Simulation summary

NbTa2CN2 (Cm) (Cm ordered phase, 44% dissimilar pairs) was studied in PET-OMat-S (machine-learned potential), where its average volume per atom equals 12 A^3/atom.
BaSrTi2O6 (P4/mmm) (+0.5% uniaxial strain along [001]) was studied in r2SCAN+D3(BJ), where its average volume per atom equals 12 A^3/atom.
Within PBEsol, HfTi3Si4 (Pm) is found to have an average volume per atom of 15 A^3/atom.
Within PBEsol, ZnSiO3 (zinc metasilicate) (R32) (-3% uniaxial strain parallel to [0001]) is found to have an average volume per atom of 9 A^3/atom. Experiment gives unstrained ZnSiO3 (C2/c) a volume of 11.05 Å³/atom (diffraction).
Within PBE, MoZnSr2O6 (Fm-3m) (ε_biax = -3% in the (110) plane) is found to have an average volume per atom of 12 A^3/atom. Experimentally, unstrained MoZnSr2O6 (I4/m) has a volume of 12.46 Å³/atom (diffraction).
Al3P2Sb (P3m1) was studied in LDA, where its average volume per atom equals 23 A^3/atom.
TlCu2Se2 (I4/mmm) was studied in PBEsol, where its average volume per atom equals 20 A^3/atom.
In (indium metal) (I4/mmm) was studied in LDA, where its average volume per atom equals 25 A^3/atom. Experiment gives it a volume of 25.49 Å³/atom (diffraction).
Within PET-OMat-S+D3(BJ) (machine-learned potential), WSSe (P-3m1) is found to have an average volume per atom of 19 A^3/atom.
Within GFN1-xTB (tight binding), AlB5As6 (Amm2) is found to have an average volume per atom of 17 A^3/atom.
Sn2CuAg5 (Pm) (ε_biax = +2.4% in the (001) plane) was studied in PET-MAD-S 1.6 (machine-learned potential), where its average volume per atom equals 18 A^3/atom.
Within PBEsol, ordered Si2.5Ge0.5N4 (Pm) is found to have an average volume per atom of 11 A^3/atom.
PbSnGe2 (Pmm2) (ε_biax = -2.4% in the (100) plane) was studied in PBEsol, where its average volume per atom equals 29 A^3/atom.
Within PBEsol, ZnSeO3 (zinc selenite) (Pbca) (+1.5% uniaxial strain parallel to [100]) is found to have an average volume per atom of 14 A^3/atom. When unstrained ZnSeO3 (Pbca) is measured, the volume is 13.40 Å³/atom (diffraction).
SrZrO3 (strontium zirconium trioxide) (P4/mbm) was studied in LDA, where its average volume per atom equals 13 A^3/atom. In experiments on SrZrO3 (Pnma), the volume is 13.79 Å³/atom (diffraction).
Within PBE, AuBa2SbS4 (Pmmm) (at 1 GPa) (remark: doubtful: it relaxed to a cell whose proportions differ from the given one's by over 8%) is found to have an average volume per atom of 28 A^3/atom.